{"formula": "monoclinic potassium manganese oxide KMn3O6", "sg": "#14", "xc": "a learned potential, on a structure that the potential relaxed and DFT didn't", "volume by a learned potential, on a structure that it relaxed and DFT didn't [Å³ per atom]": 13.74, "formation energy by a learned potential, on a structure that it relaxed and DFT didn't [eV per atom]": -1.953, "energy above rivals by a learned potential, on a structure that it relaxed and DFT didn't [meV per atom]": 31}
{"formula": "cubic Ru-W-In compound Ru2WIn", "sg": "#225", "xc": "DFT-r2SCAN", "remark": "the magnetic order is undecided", "magnetic moment [μB/atom]": 0.00}
{"formula": "hexagonal ZrI3 (zirconium triiodide)", "sg": "#190", "xc": "r2SCAN+D4", "formation energy [eV/atom]": -1.08, "measured": "ZrI3 (phase not stated): formation enthalpy -397.48 kJ/mol (298 K)"}
{"formula": "Fe2UO6", "sg": "P42/mnm", "xc": "DFT-r2SCAN", "volume [Å³/atom]": 11.6}
{"formula": "hexagonal BaZrF6 (barium hexafluorozirconate)", "sg": "#194", "xc": "DFT-PBE", "density [g/cm³]": 2.87, "energy above competing phases [meV/atom]": 9, "cohesive energy [eV/atom]": 5.72}
{"formula": "orthorhombic Cs2CuAs2O7", "sg": "#44", "xc": "DFT-r2SCAN", "volume [Å³/atom]": 24.2}
{"formula": "monoclinic CrU(PO4)2", "sg": "#8", "xc": "r2SCAN+U", "remark": "the magnetic order is undecided", "largest atomic moment [μB]": 3.27, "magnetisation [T]": 0.16, "lead of parallel spins over the best other order [meV per magnetic atom]": -2}
{"formula": "trigonal KLu(SO4)2", "sg": "#164", "xc": "DFT-r2SCAN", "magnetic moment [μB/atom]": 0.00}
{"formula": "hexagonal potassium tin arsenide KSnAs", "sg": "#186", "xc": "DFT-PBE", "volume [Å³/atom]": 32.7, "measured": "volume 31.21 Å³/atom (diffraction)"}
{"formula": "monoclinic SrI2 (strontium iodide)", "sg": "#12", "xc": "DFT (LDA)", "volume [Å³/atom]": 51.7, "measured": "SrI2 (Pbca): volume 41.18 Å³/atom (diffraction)"}
{"formula": "cubic rubidium rhodium fluoride RbRhF3", "sg": "#221", "xc": "DFT-r2SCAN", "formation energy [eV/atom]": -2.09}
{"formula": "quadruple perovskite EuCu3Fe4O12", "xc": "DFT-r2SCAN", "density [g/cm³]": 6.48, "energy above competing phases [meV/atom]": -7, "cohesive energy [eV/atom]": 4.84, "states at Fermi level [per eV per atom]": 0.79}